Cu$_2$ZnGeSTe$_3$ in Amm2, orthorhombic, at 1.5 GPa
functional: r²SCAN
volume per atom: 24.3 Å^3/atom

La2PtCuAl4 in Amm2
functional: HSE
calculated E$_g$: 0.00 eV

LuScTa$_2$O$_8$ in P2, monoclinic
functional: r²SCAN
electron effective mass m*: 1.80 mₑ

Ta7Ir in Im-3m
functional: optB86b-vdW
bulk modulus K: 223 GPa

RbCdCO$_3$H in P$\bar{6}$m2, hexagonal, on the lattice of KCdCO3H
functional: vdW-DF-cx
calculated E$_g$: 1.36 eV

AgCu in R-3m, +0.75% uniaxial strain along [0001]
functional: GGA-PBEsol
DOS within ~0.2 eV of E$_F$: 0.285 states/eV per atom
average v$_F$: 12.17 10⁵ m/s
strain-induced change in total energy: 0.482 meV per atom
uniaxial normal stress (compression negative): 1.412 GPa

Cs$_2$Ag$_2$HfSe$_4$ in C222, orthorhombic
functional: r²SCAN
formation energy from the elements: -1.17 eV/atom

Fe$_6$Mn$_3$PdNi$_2$ in P4/mmm, tetragonal, on the lattice of Fe6Pt3PdNi2
functional: HSE
calculated E$_g$: 0.00 eV

FeRhNi$_4$ in Amm2, orthorhombic, +1% biaxial strain in the (001) plane
functional: GGA-PBEsol
DOS within ~0.2 eV of E$_F$: 1.006 states/eV per atom
near-E$_F$ spin polarization: -53.22 %
largest atomic spin magnetic moment: 2.818 μB
strain-induced change in total energy: 2.500 meV per atom
mean in-plane stress (negative in compression): 3.769 GPa

C$_{26}$H$_{18}$N$_4$Ni in Cmc2$_1$, orthorhombic, at 4.5 GPa
functional: rVV10
remark: doubtful: the cell isn't fully relaxed
volume per atom: 7.8 Å^3/atom
experiment: C26H18N4Ni (Cmc21) at ambient pressure: volume 9.38 Å³/atom (150 K, diffraction)

HfZrI$_4$Cl$_2$ in C2, monoclinic, -2% biaxial strain in the (001) plane
functional: HSE06+D3(BJ)
remark: doubtful
calculated minimum direct band gap: 0.710 eV

ZnAl$_2$HfN$_4$ in I$\bar{4}$2m, tetragonal
functional: optPBE-vdW
second-order elastic constant C$_{33}$: 253.7 GPa
second-order elastic constant C$_{44}$: 95.86 GPa
Poisson's ratio (Voigt–Reuss–Hill average): 0.306
longitudinal wave speed c$_L$ in a polycrystal: 6.635 km/s
shear sound speed (polycrystalline): 3.505 km/s
θ$_D$ from elastic constants: 507.1 K

Nb$_2$MoWPt$_2$Al$_{10}$ in Fmm2, orthorhombic, at 5 GPa
functional: vdW-DF2
calculated E$_g$: 0.00 eV

Sr$_2$Al$_3$GaSe$_8$ in Pm, monoclinic
functional: MACE-MPA-0 (machine-learned potential)
remark: without LO-TO splitting
highest optical phonon frequency at Γ: 401 cm-1

FeCo$_2$PtN in P4/mmm, tetragonal, -1% biaxial strain in the (001) plane
functional: r²SCAN-L
DOS within ~0.2 eV of E$_F$: 0.607 states/eV per atom
near-E$_F$ spin polarization: -58.24 %
largest atomic spin magnetic moment: 2.736 μB

CaNi$_3$Si$_2$ in P6/mmm, hexagonal, +1% biaxial strain in the (10-10) plane
functional: OFR2
DOS within ~0.2 eV of E$_F$: 0.626 states/eV per atom